Computed values

DFT-r2SCAN run on TbAuSn in No. 186 finished: V/N = 23.6 Å³/atom
DFT-r2SCAN run on L10 CoPt in P4/mmm finished: max. atomic moment = 2.20 μB, magnetization = 1.07 T, absolute spin polarisation at the Fermi level = 59 %, energy of the lowest non-ferromagnetic order relative to the ferromagnetic state = 25 meV per magnetic atom [expt.: ordered moment = 1.7 μB (for Co, on a powder), net moment = 1.2 μB/atom]
DFT-r2SCAN run on Gd2OsO7 in No. 2 finished: density = 6.83 g/cm³, energy relative to the most stable decomposition products = 62 meV per atom, atomization energy per atom = 5.92 eV per atom
r2SCAN+rVV10 run on RbMn4AsSe3 in No. 38 finished: max. atomic moment = 4.00 μB, magnetization = 0.00 T, energy of the lowest non-ferromagnetic order relative to the ferromagnetic state = -447 meV per magnetic atom